DFT results

According to HSE06, PbSn4S5 in I4/mmm (remark: doubtful: the gap is so narrow that the bands may be crossed or inverted) has a calculated Eg (direct) of 0.125 eV.

When TaC (Fm-3m) is measured, the bulk modulus is 330 GPa (298 K, isothermal). At the PBE level, cubic TaC shows an incompressibility of 328 GPa.

When unstrained Se (P3121) is measured, the band gap is 1.8 eV (298 K). According to HSE06@PBE, gray Se (uniaxially strained by -2.25% along [11-20], zero transverse strain) has a calculated energy band gap of 1.46 eV.

At the WC level, tetragonal Ba₂ZrPbO₆ in No. 123 shows a calculated energy band gap of 0.93 eV.

At the LDA level, PtWS2Te2 in P3m1 shows a volume of 20.5 Å³/atom.

At the AM05 level, LiPdGa2 in P4/mmm (P4/mmm order with 33% unlike pairs) shows a calculated energy band gap of 0.00 eV.

At the PBEsol level, ScGaAl2O6 in R3 (+0.5% uniaxial strain along [0001]) shows an electron effective mass of 0.46 m_0.

At the WC level, Zr2AlC MAX phase in P63/mmc (-0.5% uniaxial strain along [0001]) shows a calculated energy band gap of 0.00 eV.

As measured, AlN (wurtzite, P63mc) has a bulk modulus of 202 GPa. According to MACE-MPA-0 (machine-learned potential), cubic AlN in No. 216 has an incompressibility of 206 GPa.

According to PBE, monoclinic GaB₄P₅ in No. 8 (+3.6% shear deformation between [001] and [010]) has an electron effective mass of 0.33 m_0.

According to PBE, CdZn3S2Te2 in P-4m2 (-1.6% biaxial strain in the (001) plane) has an electron effective mass of 0.09 m_0.

At the PBE level, a two-dimensional (2D) nanosheet of W₂MoS₆ (uniaxial strain εxx = +1.2%, x ∥ shortest lattice vector) (remark: doubtful) shows a harmonic average of the effective mass of holes over crystal directions of 0.450 m_0.

At the PET-MAD-S 1.6 (machine-learned potential) level, rhombohedral NaLaSeTe in No. 160 shows a softest optical mode frequency at q = 0 (negative if unstable) of 92.26 cm-1.

At the PET-OMAD-S (machine-learned potential) level, hexagonal LuAlO₃ in No. 194 (remark: doubtful: it relaxed to a cell whose proportions differ from the given one's by over 8%) shows a volume of 11.3 Å³/atom.

Experimentally, BaTiO3 (Amm2) has a volume of 12.85 Å³/atom (diffraction). At the PBEsol level, BaTiO3 in Amm2 shows a volume of 12.7 Å³/atom.

According to PBE+D3(BJ), WMoSe4 in P-6m2 (+2.4% biaxial strain in the (0001) plane) has a softest optical mode frequency at q = 0 (negative if unstable) of 26.92 cm-1.